First-principles data

With MACE-MPA-0 (machine-learned potential), we obtain for CaNi2Ga2 [I4/mmm] an elastic constant C44 of 39.60 GPa, a Hill-averaged Poisson ratio of 0.331, a longitudinal acoustic velocity (polycrystalline average) of 4.378 km s⁻¹, an aggregate shear-wave velocity VS of 2.203 km s⁻¹ and an elastic Debye temperature θD of 285.4 K.
Calculations on the (101) face of intermetallic WNi3Zn2 [P4/mmm] (10.3 Å film) with MS0 (remark: doubtful: it includes the strain energy of another functional's geometry) yield a γ_surf of 2.5 J/m^2.
Calculations on titanium-site lithium (LiTi) (3-fold site) in titanium(II) oxide [P-62m] (1 in 18) with DFT (r2SCAN) yield a DOS within ~0.4 eV of EF of 0.233 states/eV per atom.
Calculations on Ta substituting for Ti (3-fold site) in WTiC2 [P31m] (1 in 9) with DFT (r2SCAN) yield a substitution energy E_sub of 0.1 eV.
With DFT-PBEsol, we obtain for MoRu6 [C2/m] a DOS within ~0.2 eV of EF of 1.059 states/eV per atom.
With DFT-PBEsol, we obtain for the (100) face of marcasite-type nickel diselenide [Pnnm] (9.7 Å film) a γ_surf of 0.8 J/m^2.
Calculations on the (111) face of intermetallic Ti3Ga [Pm-3m] (9.2 Å film) with r2SCAN+SOC yield a γ_surf of 2.0 J/m^2.
With DFT (r2SCAN), we obtain for titanium-site hafnium (HfTi) (site 1 of 2) in Ti2Si2MoC5 [P3m1] (1 in 8) a substitution energy E_sub of 0.1 eV.
With DFT (LDA), we obtain for Ta substituting for Zr (12-fold site) in Zr6SiSb2 [P31m] (1 in 18) (remark: doubtful: it includes the strain energy of another functional's geometry) a substitution energy E_sub of 0.9 eV.
Calculations on the (100) surface of YCuBi2 [P4/nmm] (4.5 Å film) with hybrid DFT (HSE06) yield an ionisation energy of 4.3 eV.
Calculations on barium strontium iron oxide (BaSr2Fe2O6) [I4/mmm] with DFT (LDA) (remark: not the ground state) yield a net spin moment of 0.8 μB/atom.
With HSEsol, we obtain for Ge4SSe3 [Pm] a calculated largest gap near EF of 1.402 eV and a calculated energy of the lowest unoccupied state relative to the highest occupied state of 1.402 eV. In the lab, GeS0.25Se0.75 (alloy, Pnma) shows a band gap of 1.27 eV (nanostructure, diffuse reflectance).
With DFT (r2SCAN), we obtain for the (100) face of intermetallic FeRh2Pt [I-4m2] (3.8 Å film) a calculated energy gap of 0.0 eV.
Calculations on an isolated sheet of lead manganese bromide (PbMnBr4) [P2/m] (3 layers) with LDA+U yield a maximum local spin moment of 4.607 Bohr magnetons.
With r2SCANh, we obtain for a neutral Ga-on-In antisite (site 5 of 5) in In5GaNAs5 [P1] (24-atom cell) (remark: doubtful: the step to a band edge, which was taken from another method's bands, may not hold here) a calculated largest gap near EF of 0.201 eV and a calculated energy of the lowest unoccupied state relative to the highest occupied state of 0.201 eV.
Calculations on the (010) face of In2AlAs2Sb [Cm] (10.8 Å film) with TASK yield a calculated minimum direct energy gap of 1.845 eV.
With MS-PBEl, we obtain for a neutral Sc vacancy in Sc3Ir2In3 [P-62m] (24-atom cell) a DOS within ~0.4 eV of EF of 0.658 states/eV per atom.
With DFT (r2SCAN), we obtain for arsenic-site zinc (ZnAs) (next to 4 Y and 2 Zr) in yttrium zirconium arsenide (Y3ZrAs4) [Cmmm] (1 in 16) an a of 8.087 Å, a length of lattice vector b of 11.43 Å, a lattice parameter c of 4.042 Å, an avg. dopant–NN distance (6 neighbors) of 2.898 Å and a volume change per atom of 0.015 %.
Calculations on the (100) surface of AuCu2Zn [I4/mmm] (5.6 Å film) with DFT (r2SCAN) yield an average distance from each atom to its closest neighbor of 2.597 Å, a z_max − z_min of the slab's atomic positions of 3.781 Å and a minimum interatomic distance of 2.557 Å.
Calculations on Mo2SSe3 [Pmm2] with evGW@r2SCAN yield a calculated largest gap near EF of 1.209 eV and a calculated energy of the lowest unoccupied state relative to the highest occupied state of 1.209 eV.
Calculations on cadmium lead sulfide (Cd3PbS4) [Pm-3m] with DFT (LDA) yield a volume per atom of 21 Å³ per atom.
With BEEF-vdW, we obtain for the neutral hydrogen interstitial (H_i) in intermetallic Au2AgCuIn2 [P-4m2] (24-atom cell, from the pure elements) (remark: doubtful: it includes the strain energy of another functional's geometry) a formation enthalpy of 1.2 eV.
Calculations on the (110) surface of CoPt [P4/nmm] (7.6 Å film) with HSE12s (remark: doubtful: it includes the strain energy of another functional's geometry) yield a γ_surf of 1.0 J/m^2.
With PBEsol+DMFT, we obtain for silver bichromate [P-1] a largest persistent d-electron local moment in the paramagnet of 0.031 Bohr magnetons and a max. instantaneous d moment of 1.706 Bohr magnetons.
With vdW-DF2, we obtain for intermetallic Rh2Al5 [P63/mmc] (remark: doubtful: it includes the strain energy of another functional's geometry) a formation energy from the elements of -0.7 eV/atom.
Calculations on a neutral F vacancy in FeVP2O8F2 [P-1] (28-atom cell) with DFT (r2SCAN) yield a calculated largest gap near EF of 0.946 eV and a calculated energy of the lowest unoccupied state relative to the highest occupied state of 0.353 eV.
With DFT (r2SCAN), we obtain for the (110) face of intermetallic Co3Cu [P4/mmm] (5.2 Å film) a net spin moment of 1.4 μB/atom.
Calculations on intermetallic Ba4Zn [I4/m] with DFT-PBEsol yield a volume per atom of 46 Å³ per atom.
With DFT-PBEsol, we obtain for the (010) face of MgHg2SeTe2 [Cm] (4.5 Å film) an EA of 3.7 eV.
Calculations on Au substituting for Ga in delafossite CuGaO2 [R-3m] (7.69% Au) with DFT (r2SCAN) yield a total spin moment ms of the cell of 2 Bohr magnetons and a maximum local spin moment of 0.797 Bohr magnetons.
Calculations on bismuth-site selenium (SeBi) (12-fold site) in barium bismuth oxide (Ba5Bi2O2) [P4/mmm] (1 in 8) with MACE-MPA-0 (machine-learned potential) yield a substitution energy E_sub of -1.2 eV.
With DFT-PBEsol, we obtain for the (010) face of radium silver tin sulfide (RaAg2SnS4) [I222] (7.2 Å film) an EA of 4.0 eV.